Calculated properties

When GdO3Rb3 (space group No. 217) is calculated with PBE+U, the net spin moment is 1.00 Bohr magnetons per atom.
We ran DFT-PBE on Fe3Ni3Se4 (space group No. 8) and found that its net spin moment is 0.90 Bohr magnetons per atom.
When Co6Pd (space group No. 164) (biaxially strained by +1.5% in the (0001) plane) is calculated with WC, the net spin moment is 1.46 Bohr magnetons per atom.
We ran DFT (r2SCAN) on NaCl-type cerium monotelluride (biaxially strained by +1.5% in the (001) plane) and found that its net spin moment is 0.62 Bohr magnetons per atom.
When beta-Fe2O5P (space group No. 141) (under 5 GPa pressure) is calculated with DFT (r2SCAN), the net spin moment is 0.00 Bohr magnetons per atom.
When FeNi9Pt2 (space group No. 65) (biaxially strained by +3% in the (001) plane) is calculated with DFT-PBE, the net spin moment is 0.80 Bohr magnetons per atom.
We ran DFT-PBE on Ir3Mn (space group No. 63) (biaxially strained by +2% in the (001) plane) and found that its net spin moment is 0.00 Bohr magnetons per atom.
When EuGa4Pt4 (space group No. 194) is calculated with PBE+U, the net spin moment is 0.79 Bohr magnetons per atom.
We ran SCAN on HfO8V3 (space group No. 115) and found that its net spin moment is 0.25 Bohr magnetons per atom.
As measured, Fe (bct, I4/mmm) has a saturation moment per atom of 2.2 μB (40 K, 0.8 nm film on MgO(001), Au capped, polarised neutron reflection). We ran DFT (r2SCAN) on Fe (space group I4/mmm) (+1.6% biaxial strain in the (001) plane) and found that its net spin moment is 0.00 Bohr magnetons per atom.
When MnVAsP (space group P3m1) (at 6 GPa) is calculated with rSCAN, the net spin moment is 0.46 Bohr magnetons per atom.
We ran DFT-PBE on L10 platinum manganese ((001)-plane biaxial strain: +3%, cell clamped out of plane) and found that its net spin moment is 0.00 Bohr magnetons per atom.
When FeP2S6V (space group No. 5) (under 2 GPa pressure) is calculated with hybrid DFT (HSE06), the net spin moment is 0.10 Bohr magnetons per atom.
When CrN2W (space group No. 166) is calculated with DFT-PBEsol (remark: not the ground state), the net spin moment is 0.68 Bohr magnetons per atom.
When B8FeMn (space group No. 12) is calculated with PBE+rVV10L, the net spin moment is 0.05 Bohr magnetons per atom.
We ran optB88-vdW on Hf3VCN3 (space group Amm2) (spins ferromagnetic) and found that its net spin moment is 0.12 Bohr magnetons per atom.
We ran DFT-PBE on Mn2Te4Zn (space group No. 227) (biaxially strained by +0.75% in the (111) plane) and found that its net spin moment is 1.12 Bohr magnetons per atom.
We ran rev-vdW-DF2 on TiReS4 (space group P-6m2) (at 2 GPa) and found that its net spin moment is 0.05 Bohr magnetons per atom.
We ran PBE+U on Al10FeLiO17 (space group No. 160) and found that its net spin moment is 0.17 Bohr magnetons per atom.
We ran DFT (r2SCAN) on FePdNi (space group Imm2) and found that its net spin moment is 1.35 Bohr magnetons per atom.
When AlCo6Mo (space group No. 187) (biaxially strained by +1.6% in the (11-20) plane) is calculated with DFT (r2SCAN) (remark: doubtful), the net spin moment is 0.77 Bohr magnetons per atom.
We ran DFT-PBE on Ba3Ni4Si16 (space group No. 139) and found that its net spin moment is 0.00 Bohr magnetons per atom.
When Fe3Mn4O12Pt (space group No. 2) is calculated with DFT (r2SCAN), the net spin moment is 0.10 Bohr magnetons per atom.
When FeMnPd2 (space group No. 123) (in the MnFeNi2 lattice) is calculated with WC, the net spin moment is 1.30 Bohr magnetons per atom.
As measured, FeNi3 (Pm-3m) has a saturation moment per atom of 1.183 μB (magnetic induction). When FeNi3 (space group No. 59) is calculated with WC, the net spin moment is 1.18 Bohr magnetons per atom.
When Fe2Ni9Pt (space group No. 123) ((001)-plane biaxial strain: +3%, cell clamped out of plane) is calculated with vdW-DF-C09, the net spin moment is 0.95 Bohr magnetons per atom.
We ran DFT (r2SCAN) on F6KTl2V (space group No. 2) and found that its net spin moment is 0.20 Bohr magnetons per atom.
We ran DFT (r2SCAN) on Li2Na2O4V (space group No. 63) and found that its net spin moment is 0.11 Bohr magnetons per atom.
We ran DFT (r2SCAN) on Ni3O10Y4 (space group No. 139) and found that its net spin moment is 0.23 Bohr magnetons per atom.
When Co3FeMn2Ni6 (space group No. 25) (biaxially strained by +1.6% in the (001) plane) is calculated with DFT-PBE, the net spin moment is 1.43 Bohr magnetons per atom.
When CFeSe3 (space group No. 167) is calculated with DFT-PBE, the net spin moment is 0.31 Bohr magnetons per atom.
In the lab, unstrained MnPt3 (Cu3Au type, Pm-3m) shows a saturation moment per atom of 1.01 μB (0 K, ordered state). We ran LDA (VWN) on MnPt3 (space group Pm-3m) (on the lattice of MnNi3) and found that its net spin moment is 0.91 Bohr magnetons per atom.